When a (20$\bar{3}$) slab of Bi$_{2}$AsS$_{2}$ (No. 12) (terminated by S over S and As) is calculated with r2SCAN+rVV10, the outer atoms move out from slab middle (S) is -0.02 Å. When Zn on Mg's site in Mg5ZnO6 (C2/m) (site 4g at 0 0.33 0, in the growth that favours it most) is calculated with r2SCAN with HSE06 band edges, the formation energy with Fermi level in mid gap is 0.28 eV. We ran r2SCAN with HSE06 band edges on O vacancy in Cu3Ta7O19 (P63/m) (site 4e at 0 0 0.16) (remark: further charges may be stable) and found that its transition level above valence band (+2/+1) is 1.50 eV, its transition level below conduction band (+2/+1) is 0.91 eV, its transition level above valence band (+1/0) is 1.76 eV and its transition level below conduction band (+1/0) is 0.65 eV. We ran r2SCAN meta-GGA on neutral $\mathrm{V_{Ca}}$ in Ca$_{2}$MnIr$_{3}$Ge$_{4}$ (No. 115) (μ_Ca at the Ca-rich limit) and found that its defect formation energy is 3.49 eV. We ran r2SCAN+rVV10 with HSE06 band edges on $\mathrm{Sn_{In}}$ in AgCdInS$_{3}$ (No. 8) (in the growth environment that most promotes this defect) (remark: further charges may be stable) and found that its formation energy with Fermi level in mid gap is 0.48 eV. When the $\mathrm{Al_{Hf}}$–$\mathrm{Si_{Hf}}$ pair in HfZrO$_{4}$ (No. 7) (ordered alloy) is calculated with HSE06 hybrid DFT (remark: the host may rearrange around Al_Hf–Si_Hf(+2); the host may rearrange around Al_Hf(+1)), the binding energy (positive if they attract) (Al_Hf(+1) + Si_Hf(+1) → Al_Hf–Si_Hf(+2)) is 0.63 eV. When a (010) slab of HgZn$_{3}$Se$_{4}$ (No. 31) (terminated by HgZnSe over Se) is calculated with r2SCAN+rVV10, the outer atoms move out from slab middle (Zn) is -0.61 Å, the outer atoms move out from slab middle (Hg) is -0.54 Å and the outer atoms move out from slab middle (Se) is 0.18 Å. When $\mathrm{N_{Se}}$ in Mg$_{2}$SeS (No. 166) is calculated with r2SCAN with HSE06 band edges (remark: further charges may be stable), the unpaired electrons (charge 0) is 1 and the unpaired electrons (charge -1) is 0.00. We ran HSE06 hybrid DFT on Al on Ge's site in BeGeAs2 (I-42d) and found that its transition level above valence band (0/-1) is 0.04 eV and its transition level below conduction band (0/-1) is 1.26 eV. When Co in dilute solid solution in Ba$_{2}$ZrRuO$_{6}$ (No. 225) is calculated with r2SCAN meta-GGA (remark: it replaces Zr; with a chemical potential of -9.59 eV for the replaced atom), the heat of solution from its element is -2.63 eV. When electron self-trapping in spinel ZnSc$_{2}$O$_{4}$ is calculated with r2SCAN meta-GGA (remark: no self-trapped carrier was found), the trapping energy is 0.00 eV. When a (211) slab of CaY$_{3}$In$_{2}$ (No. 51) (terminated by YIn over CaY) is calculated with r2SCAN meta-GGA, the tensile surface stress averaged over directions is 0.7 N/m. When Sr6IrN (C2/m) is calculated with r2SCAN+rVV10, the layer spacing in the crystal is 6.35 Å and the shortest contact between layers is 4.41 Å. When beta-LaS$_{2}$ is calculated with r2SCAN meta-GGA, the volume is 23.3 Å³/atom. Measurements on LaS2 (Pnma) find a volume of 22.93 Å³/atom (diffraction). When a (0001) slab of Sc$_{6}$NbO$_{12}$ (No. 148) (terminated by 3 O over 3 O and 3 Sc) is calculated with r2SCAN meta-GGA, the outer atoms move out from slab middle (O) is -0.11 Å. When $\mathrm{Sb_{Sn}}$ in orthorhombic SrSnO$_{3}$ (No. 62) is calculated with r2SCAN with HSE06 band edges (remark: further charges may be stable), the transition level above valence band (+1/0) is 3.51 eV and the transition level below conduction band (+1/0) is 0.02 eV. We ran r2SCAN meta-GGA on As on Si's site next to interstitial N in diamond cubic Si (Fd-3m) and found that its transition level above valence band (+2/0) is -0.08 eV. We ran r2SCAN+rVV10 on Ba$_{2}$Ni$_{2}$Ga (No. 166) and found that its calculated layer band gap is 0.00 eV. We ran r2SCAN meta-GGA on the (10-1) surface of La2Ti2O7 (P21) (ending in O over O) and found that its calculated gap at face is 3.31 eV. We ran r2SCAN meta-GGA on the Ag–Ba exchange defect in BaAgZr$_{2}$F$_{11}$ (No. 88) (charge: 0) and found that its energy to exchange two nearby atoms is 1.14 eV. We ran r2SCAN meta-GGA on a (110) slab of BaMg$_{12}$ (No. 139) (terminated by a half layer of BaMg$_{2}$ over 2 Mg) and found that its work function is 2.93 eV. When $\mathrm{Cr_{Cu}}$ in 2H-CuInO$_{2}$ is calculated with r2SCAN with HSE06 band edges, the transition level above valence band (+1/0) is 1.20 eV and the transition level below conduction band (+1/0) is 0.48 eV. When $\mathrm{Li_{Mg}}$ in Mg$_{3}$TeO$_{6}$ (No. 148) (in the growth environment that most promotes this defect) is calculated with r2SCAN with HSE06 band edges, the formation energy with Fermi level in mid gap is 0.74 eV. When the $\mathrm{Nb_{Zr}}$–$\mathrm{Sr_{Zr}}$ pair in monoclinic ZrO$_{2}$ (No. 14) is calculated with PBE0, the transition level above valence band (-1/-2) is 4.60 eV and the transition level above valence band (-2/-3) is 5.24 eV. We ran r2SCAN with HSE06 band edges on $\mathrm{V_{Al}}$ in ScAlTeO$_{6}$ (No. 163) (in the growth environment that most promotes this defect) (remark: further charges may be stable) and found that its formation energy with Fermi level at valence band top (charge +2) is 3.67 eV, its formation energy with Fermi level at valence band top (charge +1) is 4.80 eV, its formation energy with Fermi level at valence band top (charge 0) is 6.49 eV, its formation energy with Fermi level at valence band top (charge -1) is 7.67 eV, its formation energy with Fermi level at valence band top (charge -2) is 9.38 eV and its formation energy with Fermi level at valence band top (charge -3) is 11.41 eV. We ran r2SCAN meta-GGA on CuHPO4(10-11) surface (R-3) (terminated by CuHO2 over O and O) and found that its surface energy is 0.61 J/m2. When a (0001) slab of SnP$_{3}$ (No. 166) (terminated by Sn over 3 P) is calculated with r2SCAN meta-GGA, the tensile surface stress averaged over directions is 1.1 N/m. When $\mathrm{V_{Sr}}$ in Sr$_{3}$Ta$_{6}$Si$_{4}$O$_{26}$ (No. 189) (in the growth environment that most promotes this defect) is calculated with r2SCAN with HSE06 band edges, the formation energy with Fermi level in mid gap is 0.89 eV. We ran r2SCAN with HSE06 band edges on $\mathrm{Sb_{Ge}}$ in Ge(SeO$_{3}$)$_{2}$ (No. 205) (in the growth environment that most promotes this defect) (remark: further charges may be stable) and found that its formation energy with Fermi level at valence band top (charge +1) is -2.71 eV, its formation energy with Fermi level at valence band top (charge 0) is 1.44 eV and its formation energy with Fermi level at valence band top (charge -1) is 5.50 eV. When a (110) slab of beta-Mn-type Pd$_{3}$Ag$_{2}$S (terminated by a half layer of Pd$_{2}$S$_{2}$ over Pd) is calculated with r2SCAN meta-GGA, the surface energy is 1.02 J/m2. We ran r2SCAN meta-GGA on C15 YIr$_{2}$ (No. 227) and found that its energy of formation is -0.87 eV/atom. When it is measured, the formation enthalpy is -178.2 kJ/mol (powder, direct synthesis calorimetry at 1473 K). When N migration by the vacancy mechanism in ZnO (P63mc) (wurtzite, on O's site, paired with a vacancy of O, charge +1) is calculated with HSE06 hybrid DFT, the migration barrier (within the (0 0 1) plane) is 1.58 eV and the top of the highest hop in which the guest moves is 1.18 eV.